AM05 run on GdRh (Pm-3m) finished: a-axis lattice constant = 3.405 angstrom [measured: a = 3.442 Å (CsCl type)]
r2SCANh run on spinel Cr2FeS4 finished: a-axis lattice constant = 10.015 angstrom [measured: a = 9.966 Å (daubreeite, spinel type, 298 K, X-ray diffraction)]
DFT-HSE06 run on orthorhombic B4O7Pb (Pmn2_1) finished: a-axis lattice constant = 10.864 angstrom, b = 4.456 angstrom, cell length c = 4.244 angstrom [measured: a = 10.86, b = 4.463, c = 4.251 Å (293 K, diffraction, on the paper's own axes)]
LAK run on C14 Laves phase NbFe2 (P63/mmc) finished: a-axis lattice constant = 4.994 angstrom, cell length c = 8.187 angstrom [measured: a = 4.834 Å (MgZn2 type)]
AM05 run on chalcopyrite As2CdSn finished: a-axis lattice constant = 6.121 angstrom, cell length c = 12.025 angstrom [measured: a = 6.094, c = 11.918 Å (chalcopyrite, x-ray diffraction)]
DFT-r2SCAN run on B2 CsI finished: a-axis lattice constant = 4.611 angstrom [measured: a = 4.567 Å (diffraction)]
vdW-DF2 run on spinel Fe2MnO4 finished: a-axis lattice constant = 8.599 angstrom [measured: a = 8.517 Å (spinel, fired 1400 °C in air, water quenched)]
PBE+D3 run on hcp Dy finished: a-axis lattice constant = 3.551 angstrom, cell length c = 5.549 angstrom [measured: a = 3.59, c = 5.65 Å (hexagonal)]
DFT-PBEsol run on orthorhombic I3KO13V2 (Ima2) finished: a-axis lattice constant = 13.777 angstrom, b = 10.190 angstrom, cell length c = 7.870 angstrom [measured: a = 14.136, b = 10.201, c = 8.064 Å (293 K, diffraction, on the paper's own axes)]
PBE+D3 run on orthorhombic FeLa4S10Sb2 (Pbcm) finished: a-axis lattice constant = 14.970 angstrom, b = 7.537 angstrom, cell length c = 13.047 angstrom [measured: a = 15.066, b = 7.59, c = 13.341 Å (293 K, diffraction, on the paper's own axes)]
DFT-PBEsol run on α-O3Ti2 finished: a-axis lattice constant = 5.041 angstrom, cell length c = 13.866 angstrom [measured: a = 5.148, c = 13.636 Å (298 K)]
r2SCAN0 run on tetragonal F2HK finished: a-axis lattice constant = 5.592 angstrom, cell length c = 6.704 angstrom [measured: a = 5.67, c = 6.81 Å (tetragonal)]
BEEF-vdW run on FeSi-type GeRu finished: a-axis lattice constant = 4.903 angstrom [measured: a = 4.846 Å (FeSi type, x-ray diffraction)]
rev-vdW-DF2 run on orthorhombic CaO3Sn (Pnma) finished: a-axis lattice constant = 5.718 angstrom, b = 7.927 angstrom, cell length c = 5.531 angstrom [measured: a = 5.681, b = 7.906, c = 5.532 Å (diffraction, on the paper's own axes)]
r2SCAN+D3 run on monoclinic NaP2S6Sm (P2_1/c) finished: a-axis lattice constant = 11.512 angstrom, b = 7.295 angstrom, cell length c = 11.025 angstrom, ∠(a, c) = 111.44 °
optB88-vdW run on orthorhombic O3ScTb (Pnma) finished: a-axis lattice constant = 5.749 angstrom, b = 7.926 angstrom, cell length c = 5.450 angstrom [measured: a = 5.73, b = 7.916, c = 5.464 Å (orthorhombic perovskite, Pnma setting, powder X-ray diffraction, on the paper's own axes)]